| formula | space group | system | functional | remark | result | experiment |
|---|---|---|---|---|---|---|
| Ru2Br5Cl13 | P1 | - | r2SCAN+rVV10 | the magnetic order is undecided | magnetization M 0.00 μB/atom | - |
| CaB4O7 | Pmn21 | - | DFT (r2SCAN) | - | cell volume per atom 8.1 Å³ per atom | - |
| Mn3GeN | Pm-3m | - | DFT (r2SCAN) | - | magnetization M 0.72 μB/atom | Mn3GeN (T4 tetragonal, I4/mcm): saturation moment per atom 0.158 μB (approximate, extrapolated to 0 K and infinite field) |
| Lu2Ni15Zn2 | R-3m | - | DFT (r2SCAN) | - | largest site-resolved magnetic moment 0.46 μB; J_s 0.28 T; abs((N_↑ − N_↓)/(N_↑ + N_↓)) at E_F 55 %; energy gain of the FM state over the most stable alternative spin configuration 23 meV per magnetic atom | - |
| ScZrAl2 intermetallic | P4/mmm | - | DFT (r2SCAN) | the magnetic order is undecided | magnetization M 0.19 μB/atom | - |
| CsCeNi4As4 | P4/mmm | - | DFT (r2SCAN) | - | cell volume per atom 19.9 Å³ per atom | - |
| NpPd2Ge2 | P4/nmm | - | DFT-PBEsol | - | formation energy from the elements -0.38 eV atom⁻¹ | - |
| ordered P2Se2.5S0.5 | Cm | - | hybrid DFT (HSE06) | - | calculated bandgap 1.72 eV | - |
| Ti5Al3 intermetallic | I4/mmm | - | DFT (r2SCAN) | - | bulk modulus B_0 118 GPa | - |
| IrAl3 intermetallic | P63/mmc | - | DFT-PBE | - | volumetric mass density 7.28 g/cm³; energy above the lowest-energy combination of other phases 5 meV per atom; cohesive energy E_c 5.06 eV atom⁻¹; DOS at the Fermi level 0.25 per eV per atom | - |
| BaLu3ZrN5 (barium lutetium zirconium nitride) | R3m | - | DFT (r2SCAN) | - | bulk modulus B_0 161 GPa | - |
| YFe2Be2 intermetallic | I4/mmm | - | DFT (r2SCAN) | - | magnetization M 0.76 μB/atom | - |
| Sr2SeCl2 | P-3m1 | - | DFT-PBE | - | volumetric mass density 3.36 g/cm³; energy above the lowest-energy combination of other phases 24 meV per atom; cohesive energy E_c 4.07 eV atom⁻¹ | - |
| Ho2Ni2Al intermetallic | Immm | - | DFT (r2SCAN) | - | formation energy from the elements -0.56 eV atom⁻¹ | - |
| LaIr3Zn2 | P6/mmm | - | DFT (r2SCAN) | - | formation energy from the elements -0.52 eV atom⁻¹ | - |
| monoclinic indium tantalate | - | - | r2SCAN, at 300 K with vibrations | - | phonon-corrected volume V at 300 K from the r2SCAN meta-GGA 12.18 Å³ per atom | volume 11.98 Å³/atom (diffraction) |
| silicon dioxide | I-4m2 | - | hybrid DFT (HSE06) | - | calculated bandgap 7.47 eV | SiO2 (amorphous, fused silica): band gap 9.0 eV (298 K) |
| Ba2CoInO5 (barium cobalt indium oxide) | Imma | - | r2SCAN+U | - | magnetization M 0.00 μB/atom | - |
| RbCuSb2Te4 | R3m | - | r2SCAN+rVV10 | - | calculated direct gap E_g^dir 0.67 eV | - |
| CeMgF6 (cerium magnesium fluoride) | P21/c | - | r2SCAN+U | - | bulk modulus B_0 8 GPa | - |
| TaOCl2 | C2/m | - | hybrid DFT (HSE06) | - | calculated bandgap 1.84 eV | - |
| cobalt tetrafluoride | P21/c | - | r2SCAN+U | the magnetic order is undecided | largest site-resolved magnetic moment 2.29 μB; J_s 0.00 T; energy gain of the FM state over the most stable alternative spin configuration -0.3 meV per magnetic atom | - |
| NaSb3O8 | P2 | - | DFT (r2SCAN) | - | formation energy from the elements -1.58 eV atom⁻¹ | - |
| lithium hydroxide | P4/nmm | ion: Li, by: vacancy | the learned potential PET-MAD (on structures that it relaxed and DFT didn't) | - | lithium vacancy migration energy E_m (machine-learning interatomic potential) 0.37 eV; E_m(V_Li) for 3D percolation (MLIP) 0.39 eV | - |
| Mg3NF3 | Pm-3m | - | DFT-PBE | - | modulus of rigidity (G) 80 GPa; Young's modulus of elasticity 192 GPa | - |
| La2CrN4 (lanthanum chromium nitride) | P21/m | - | r2SCAN+rVV10 | - | calculated bandgap 1.97 eV | - |
| niobium diboride | R-3m | - | DFT (r2SCAN) | - | cell volume per atom 9.9 Å³ per atom | - |
| YbNiAl2 intermetallic | Cmcm | - | DFT (r2SCAN) | the magnetic order is undecided | magnetization M 0.00 μB/atom | - |
| ThNi4Zn intermetallic | F-43m | - | DFT (r2SCAN) | - | cell volume per atom 14.1 Å³ per atom | - |
| CaNb2B6 (calcium niobium boride) | P6/mmm | - | DFT-PBE | - | cell volume per atom 10.1 Å³ per atom | - |
| CdClF | Imma | - | DFT (r2SCAN) | - | cell volume per atom 21.4 Å³ per atom | - |
| Ba3La4O9 (barium lanthanum oxide) | R3 | - | hybrid DFT (HSE06) | - | calculated bandgap 4.38 eV | - |